According to PBEsol, Zn substituting for Cd in TlCdZrF7 (space group Cmcm) (1 in 4) has a calculated maximum gap around the Fermi energy of 4.870 eV and a calculated HOMO-LUMO gap of 4.870 eV.
According to rev-vdW-DF2, Sn substituting for Al (site 2 of 3) in MoAl5 (space group P6322) (1 in 30) (remark: doubtful: it includes the strain energy of another functional's geometry) has a substitutional energy of 1.06 eV.
According to PBEsol, NaAuPbSe$_2$ (space group P2/c) has an E$_{form}$ of -0.52 eV atom⁻¹.
According to SevenNet-l3i5 (machine-learned potential), NbVNi$_6$ (space group P$\bar{6}$m2) has a G$_{Hill}$ of 52.61 GPa, an E$_{VRH}$ of 146.2 GPa, an ω$_{max}$(Γ) of the simulation cell of 286.9 cm^-1, an E$_{mix}$ (ref. VNi$_3$ and NbNi$_3$, both P63/mmc) of 12.96 meV atom⁻¹, a ν$_{VRH}$ of 0.390 and a polycrystalline longitudinal sound velocity of 5.746 km s⁻¹.
According to r2SCAN, SrLaAgSe3 (space group P21/m) has an atomic volume of 28.3 Å³/atom.
Measurements on undoped AgGaTe2 (I-42d) find a band gap of 1.15 eV. At the SOGGA11-X level, rhenium replacing gallium in AgGaTe$_2$ (space group I$\bar{4}$2d) (site fraction 1/8) shows a calculated maximum gap around the Fermi energy of 2.678 eV and a calculated HOMO-LUMO gap of 2.678 eV.
At the optPBE-vdW level, Sr3Ca5Ni2S12 (space group R32) (remark: doubtful: it includes the strain energy of another functional's geometry) shows an E$_{form}$ of -1.69 eV atom⁻¹.
At the LDA level, a neutral vacant titanium site (next to 3 O) in Ti$_8$CO$_4$ (space group P$\bar{4}$m2) (simulation box of 26 atoms) shows a D(E) averaged from about 0.4 eV below to about 0.4 eV above E$_F$ of 0.660 states/eV per atom.
According to r2SCAN, IrInO$_4$ (space group P2$_1$/c) has a minimum distance between any two atoms of 1.932 Å.
According to PBEsol, a neutral vacant hafnium site (next to 3 Se and 3 Te) in a sheet of HfSeTe (supercell size: 27 atoms, reference: pure elements) has a formation energy E$_f$ of 4.94 eV.
At the OFR2 level, CoAl$_3$ (space group P4$_2$/mnm) shows a D(E) averaged from about 0.4 eV below to about 0.4 eV above E$_F$ of 0.321 states/eV per atom.
At the r²SCAN+rVV10 level, PbMn$_2$I$_6$ (space group C2/m) shows a total magnetic moment per atom of 1.11 μB per atom.